DFT results

Calculations on cubic Pd8N (Fm-3m) with r²SCAN yield an average volume per atom of 14.2 Å^3/atom.
Calculations on hexagonal Y3GeN2 (P63/mmc) with r²SCAN yield an elongation of the Wulff shape of 1.58, a flatness of the equilibrium crystal shape of 1, a dominant facet family's share of the equilibrium crystal shape (ECS) area of 53 %, a mean specific surface energy of the Wulff polyhedron of 1.32 J/m², a formation energy E_f of 5 nm NPs of -1.335 eV atom⁻¹ and an ECS sphericity of 0.91.
With r²SCAN, we obtain for orthorhombic IrInO4 (Cmmm) a B0 of 206 GPa.
Calculations on LaCu2Ga2 (I4/mmm) with r²SCAN+rVV10 yield a magnetic moment of 0.00 μ_B/atom.
With HSE, we obtain for orthorhombic TaZn2N3 (Cmc21) a calculated minimum direct energy gap of 3.58 eV and a calculated band gap with SOC of 3.45 eV. In the lab, TaZn2N3 (alloy, P63mc) shows a band gap of 2.4 eV (film, UV-Vis absorption).
With r²SCAN+rVV10, we obtain for rhombohedral K2PbSe2O8 (R-3m) a rigidity modulus of 25 GPa and an E-modulus of 64 GPa.
With r²SCAN, we obtain for orthorhombic GaSr2Si (Amm2) a mass density of 3.85 g cm⁻³, a decomposition energy (negative if stable) of 3 meV atom⁻¹, an E_coh of 3.31 eV atom⁻¹ and a D(EF) of 0.37 per eV per atom.
Calculations on orthorhombic BeZnO2 (Pna21) with DD-RSH-CAM with spin-orbit coupling yield a calculated Eg^dir − Eg (DD-RSH-CAM) of 0.00 eV.
With r²SCAN+rVV10, we obtain for LiTaF6 (R-3) a calculated band gap of 7.11 eV.
Calculations on orthorhombic Ti2HfP (Cmcm) with r²SCAN yield a magnetic moment of 0.00 μ_B/atom.
With HSE06, as a correction to r²SCAN+rVV10, we obtain for orthorhombic GeSeS(100) (I212121) a HSE06 ionization potential of the most stable surface of 6.71 eV and a depth of the HSE06 conduction band minimum below the vacuum level of 3.99 eV.
With r²SCAN, we obtain for monoclinic Pd3CaAs2 (C2/m) a calculated band gap of 0.00 eV.
With r²SCAN+rVV10, averaged at 300 K, we obtain for beta-aluminum titanate (Cmcm) an average hole effective mass of 1.17 mₑ.
Calculations on Zr3CuN (Cmcm) with r²SCAN yield a rigidity modulus of 75 GPa and an E-modulus of 193 GPa.
Calculations on LiNb3O8 (P21/c) with HSE06 (on a learned potential's structures, which DFT didn't relax again where its forces were small, with any size correction from that potential's own relaxations, and in HSE06's lattice) (remark: here with no correction for the supercell's size) yield a V_O diffusion barrier E_mig for transport in all three directions at the HSE06 level of 1.31 eV.
Calculations on rhombohedral Hf7Sr2O16(11-23) (R-3) with r²SCAN yield a specific surface energy of 1.00 J/m².
Calculations on orthorhombic CdBaO2(011) (Pnma) with the study of adsorption in HSE06+D4 (starting from r²SCAN's structures) yield a F adsorption energy (HSE06+D4) of 0.449 eV.
With r²SCAN, we obtain for monoclinic MgAl(HPO4)(PO4)·2H2O (P21) a mass density of 2.46 g cm⁻³, a decomposition energy (negative if stable) of 8 meV atom⁻¹ and an E_coh of 4.87 eV atom⁻¹.
Calculations on the (210) surface of Cd2Nb2O7 (Fd-3m) with r²SCAN (remark: perhaps lowered by a distortion) yield a specific surface energy of 1.34 J/m².
With r²SCAN, we obtain for orthorhombic chromium(II) orthosilicate (Fddd) an average volume per atom of 10.9 Å^3/atom. Measurements on it find a volume of 10.89 Å³/atom (diffraction).
With r²SCAN+rVV10, we obtain for rhombohedral Zn5Se4S (R3m) a formation energy of -0.85 eV atom⁻¹.
Calculations on monoclinic GaFeO4(11-1) (P21/c) with r²SCAN yield a specific surface energy of 0.67 J/m².
With r²SCAN, we obtain for orthorhombic Nb7B4C4 (Immm) an average volume per atom of 10.9 Å^3/atom. In the lab, it shows a volume of 10.91 Å³/atom (diffraction).
With r²SCAN+D4, we obtain for trigonal RhPrBr (P-3m1) a B0 of 37 GPa.